Simulation summary

Q: What does MACE-MPA-0 (machine-learned potential) give for 3C-silver (pressure: 5 GPa)?
A: The V/N is 17.1 Å3/atom.
Experimentally, Ag (Fm-3m) at ambient pressure has a volume of 17.06 Å³/atom (diffraction).

Task: estimate the revPBE result for Ag3 Ni1 (No. 187) (remark: doubtful).
Answer: maximum site-projected spin moment 0.224 Bohr magnetons